Computed values

formula; space group; case; functional; remark; computed direct gap Eg,dir [eV]; measured
AlInO3; Cm; -; HSE06@PBE; -; 3.725; -
Ga4Se3S; P3m1; +2% uniaxial strain along [1-100], other dimensions held; HSE06@PBE; -; 1.419; -
ordered Ge0.5Si0.5O2; P63; -; vdW-DF-cx; -; 4.245; -
WMoS4; P-6m2; -1% uniaxial strain along [11-20]; optB88-vdW; -; 1.497; unstrained Mo0.5W0.5S2 (alloy, 2H, P63/mmc): smallest direct gap = 1.94 eV (80 K, reflectance spectroscopy)
TiSnMg2O6; P4/mmm; -; revTPSS; -; 2.132; -
GeBi2Se2Te2; -; sheet; GGA-PBE; doubtful: the gap is so narrow that the bands may be crossed or inverted; 0.380; -
Sn3GeSi2N8; Pm; biaxially strained by +2% in the (001) plane; PBE0@PBE; -; 2.947; -
NbLa3O7; Cmcm; [100] axis strained uniaxially by +2.4%; LDA (VWN); -; 3.076; -